DFT results

alpha-LiH2N (I-4), (110) biaxial strain, ε = -1.5% by r2SCAN meta-GGA (remark: without LO-TO splitting) → highest phonon wavenumber at q = 0 (without LO–TO splitting) 3515 cm⁻¹ [experimental value: unstrained LiH2N (tetragonal lithium amide, I-4): highest zone-centre phonon 3324 cm⁻¹ (powder, Raman microscopy)]